Computed values

compound	symmetry	case	lab value	functional	remark	result
carbon diselenide	P-3m1, #164	-	-	DFT-LDA	doubtful: it includes the strain energy of another functional's geometry	ΔE relative to P42/mnm 427.6 meV per atom
BaAg2Sn3	P6/mmm, #191	-	-	DFT (r2SCAN)	-	a-axis length 6.416 Å; cell length c 4.551 Å; density 7.258 g/cc; ⟨dNN⟩ 3.062 Å
CrNi5	Cmmm, #65	-	-	PET-OMat-S (machine-learned potential)	-	volume 10.9 A^3/atom
CsRbMnF5	Pmmm, #47	-	-	DFT (PBEsol)	-	heat of formation -2.70 eV/atom
Ni3Au	P63/mmc	-	-	DFT (PBEsol)	-	volume 12.1 A^3/atom
chalcopyrite-type CuPN2	-	+1.6% biaxial strain parallel to (100), zero out-of-plane strain	-	hybrid DFT (HSE06)	-	calculated Eg^dir 3.792 eV; elastic strain energy 7.134 meV per atom; mean biaxial stress (tension positive) 7.622 GPa
Ag3NbS3Te	R3m, #160	-	-	DFT-LDA	-	calculated Eg^dir 1.812 eV
LiOsP2O6	R3m, #160	-	-	DFT (PBEsol)	-	volume 13.3 A^3/atom
CdTe	R-3m	-	CdTe (cubic ZnS type, F-43m): bulk modulus = 42 GPa (mean cation polyhedral modulus, equals crystal's by symmetry)	DFT-LDA	-	bulk modulus 32 GPa
palladium antimonide	Cmcm, #63	-	-	DFT (PBEsol)	-	density of states within about 0.4 eV of the Fermi energy 0.458 states/eV per atom
HfAu5Zn4	P4/mmm, #123	-	-	DFT (r2SCAN)	-	density of states within about 0.2 eV of the Fermi energy 0.365 states/eV per atom
NbMoNi3Al3	Pmm2, #25	-	-	SCAN	-	density of states within about 0.2 eV of the Fermi energy 0.770 states/eV per atom
NaBaHgBi	F-43m, #216	-	-	MACE-MPA-0 (machine-learned potential)	-	volume 34.3 A^3/atom
CaMgO4	R-3, #148	ordered P-1 structure with 50% unlike-atom pairs	-	MACE-MPA-0 (machine-learned potential)	-	volume 11.6 A^3/atom
Nb2WTiO8	Cmmm, #65	-	-	SevenNet-0 (machine-learned potential)	-	minimum optical phonon frequency ω_min at the Γ point (imaginary modes negative) -55.06 cm⁻¹
RbNaPb2Bi2	P3m1, #156	-	-	DFT (PBEsol)	-	calculated band gap Eg 0.00 eV
HgZn4S5	I-4, #82	-	-	DSH	-	calculated Eg^dir 2.920 eV
MgFeRh4Al2	P4/mmm	-	-	DFT (r2SCAN)	-	aggregate shear-wave velocity VS 3.626 km/s; Debye temperature derived from elastic moduli 503.8 K
In3GaBAs5	R3m, #160	-	-	DFT (PBEsol)	-	heat of formation 0.02 eV/atom
RuIr6Ag3	P3m1, #156	-	-	DFT (PBEsol)	-	calculated band gap Eg 0.00 eV
W18O49	P2/m	+1.5% biaxial strain in the (001) plane	unstrained W18O49 (P2/m): volume = 13.16 Å³/atom (diffraction)	DFT (r2SCAN)	-	volume 13.4 A^3/atom
Co3CuTi2	P3m1, #156	under an applied pressure of 4.5 GPa	-	DFT (PBEsol)	-	volume 11.8 A^3/atom
Ti4AlPbC2	P-6m2	-	-	LAK	-	volume 15.1 A^3/atom
Zr4VGe3	I4/mcm, #140	-	-	DFT (PBEsol)	-	density of states within about 0.4 eV of the Fermi energy 0.724 states/eV per atom